- HgZnSe2 (space group P3m1), +1% uniaxial strain along [0001]: Stillinger-Weber (force field) average volume per atom 25.4 Å^3/atom
- WMoO2S2 (space group P-6m2, no. 187), at 4 GPa: vdW-DF2 average volume per atom 14.9 Å^3/atom
- tausonite (strontium titanium oxide), -3% uniaxial strain along [001]: rigid-ion Morse (force field) average volume per atom 12.0 Å^3/atom; vs experiment: unstrained SrTiO3 (Pm-3m): volume = 11.91 Å³/atom (diffraction)
- rock-salt hafnium(IV) carbide: DFT (PBE) average volume per atom 12.6 Å^3/atom
- HfWCSi (space group R3m, no. 160), -1.6% biaxial strain in the (0001) plane: PET-MAD-S 1.6 (machine-learned potential) average volume per atom 13.8 Å^3/atom
- Zn2SeTe (space group P3m1): RPBE average volume per atom 27.5 Å^3/atom
- molybdenum (Mo), started as bcc: revTPSS average volume per atom 15.6 Å^3/atom; vs experiment: volume = 15.59 Å³/atom (diffraction)
- Ag2Cu2SeTe (space group P4mm, no. 99): DFT (PBEsol) average volume per atom 18.1 Å^3/atom